crystal & symmetry & system & method & calculated bandgap energy [eV] & expt. \\
\hline
HfZrCSi & Pmn21 & - & HSE & 0.00 & - \\
Ba$_{2}$ZnAgN & P4/mmm & - & HSE & 0.00 & - \\
TaNSe & C2/m & - & r2SCAN+D3(BJ)-ATM & 0.55 & - \\
Ba4ZnCd3Sn4 & Imm2 & - & HSE & 0.00 & - \\
La$_{2}$YScO$_{6}$ & P1 & - & HSE & 5.71 & - \\
Al$_{2}$B$_{6}$N$_{5}$P$_{3}$ & P3m1 & -1.5% (0001) biaxial strain & PBE0 & 1.37 & - \\
RbLi2BiBr3Cl3 & P1 & +1% biaxial strain in the (100) plane, other dimensions held & GW (G0W0 from r2SCAN) & 5.74 & - \\
NaCa$_{2}$InBr$_{6}$ & R3 & - & HSE & 4.20 & - \\
ScNbO4 & C2/c & - & HSE & 4.92 & ScNbO4 (monoclinic wolframite-type, P2/c): band gap 4.8 eV (powder, UV-vis diffuse reflectance) \\
PbTiF6 & Fm-3m & -3% uniaxial strain along [001] & HSE & 5.23 & - \\
Zn$_{3}$PI$_{3}$ & Pm & - & WC & 2.09 & - \\
ordered Sc$_{0.25}$Ga$_{0.5}$Al$_{0.25}$N & P$\bar{4}$2m & -2.4% biaxial strain in (100), no Poisson relaxation & PBE0 & 4.81 & - \\